First-principles data

Q: What does HISS+SOC give for Ga6AlAsSb6 [Imm2] (+1% uniaxial strain along [100])?
A: The calculated smallest direct gap is 1.164 eV, the energy relative to the unstrained cell is 0.883 meV/atom and the uniaxial stress, positive in tension is 1.024 GPa.

Task: estimate the PBEsol+D3 result for RbNaMgSe2 [I-4m2].
Answer: calculated smallest direct gap 2.047 eV

Task: estimate the DFT-r2SCAN result for AgTl2TaO4 [Cm].
Answer: calculated smallest direct gap 2.659 eV

Q: What does DD-PBE0+SOC give for SnPtS2Se2 [Imm2]?
A: The calculated smallest direct gap is 1.295 eV.

Q: What does LAK give for YScInN3 [P3m1] (-2.25% biaxial strain in the (10-10) plane, other dimensions held)?
A: The calculated smallest direct gap is 2.530 eV.

Q: What does DFT-HSE06 give for Ba3Sc4O9 [R3] (on the lattice of Ba3Y4O9)?
A: The calculated smallest direct gap is 4.894 eV.

Task: estimate the HSE06@PBE result for cubic CsCdCl3 [Pm-3m] (+3% biaxial strain in the (001) plane).
Answer: calculated smallest direct gap 3.430 eV
Experimentally, unstrained CsCdCl3 (P63/mmc) has an optical gap of 4.75 eV (optical absorption).

Task: estimate the HSE12s result for BaMgAg2V2O8 [P-3] (+1.5% uniaxial strain along [1-100]).
Answer: calculated smallest direct gap 5.055 eV, energy relative to the unstrained cell 0.964 meV/atom and uniaxial stress, positive in tension 1.518 GPa

Q: What does LC-ωPBE give for LaIn4AgS8 [R3m]?
A: The calculated smallest direct gap is 5.956 eV.

Task: estimate the DFT-HSE06 result for ordered Cd0.5Mg0.5S [P4/mmm].
Answer: calculated smallest direct gap 2.503 eV

Task: estimate the DFT-HSE06 result for BaCu2O2 [I41/amd] (+2.25% shear strain between [001] and [100]).
Answer: calculated smallest direct gap 2.575 eV

Task: estimate the HSE12 result for LaAlIn2O6 [R-3].
Answer: calculated smallest direct gap 4.662 eV

Q: What does DFT-PBEsol give for Ba3Hf2O7 [I4/mmm] (+1.5% biaxial strain in the (100) plane, other dimensions held)?
A: The calculated smallest direct gap is 3.600 eV.

Task: estimate the DFT-HSE06 result for In3AlSe6 [R3] (on the lattice of In3AlS6).
Answer: calculated smallest direct gap 1.946 eV

Task: estimate the revPBE0 result for Lu2CN2O2 [P63/mmc].
Answer: calculated smallest direct gap 6.067 eV

Task: estimate the HSE12 result for ScGa3O6 [P-6m2].
Answer: calculated smallest direct gap 4.311 eV

Q: What does B1WC give for Na2ZnPbSeS3 [Cm]?
A: The calculated smallest direct gap is 1.313 eV.

Q: What does PBE0 give for wurtzite ZnSe [P63mc] (-0.5% uniaxial strain along [11-20])?
A: The calculated smallest direct gap is 3.084 eV.
In experiments on unstrained ZnSe (wurtzite, P63mc), the band gap is 2.8 eV.

Q: What does SOGGA11-X give for ordered HgS0.5Te0.5 [P-4m2] (+1% biaxial strain in the (001) plane)?
A: The calculated smallest direct gap is 1.429 eV, the energy relative to the unstrained cell is 0.913 meV/atom and the mean in-plane stress, positive in tension is 0.509 GPa.

Task: estimate the DD-RSH-CAM result for perovskite KZnF3 [Pm-3m] (+1.5% biaxial strain in the (001) plane).
Answer: calculated smallest direct gap 11.80 eV

Task: estimate the DFT-HSE06 result for ordered In0.25Al0.75As [I-42m].
Answer: calculated smallest direct gap 2.175 eV

Q: What does MVS give for Ge2InSbSe5 [R3m]?
A: The calculated smallest direct gap is 0.448 eV.

Task: estimate the vdW-DF3-opt1 result for GeBi2Te4 [R-3m].
Answer: calculated smallest direct gap 0.642 eV
As measured, it has a band gap of 0.19 eV (trigonal).

Task: estimate the ωB97X result for InAl2N3 [P-3m1] (at 3 GPa).
Answer: calculated smallest direct gap 9.230 eV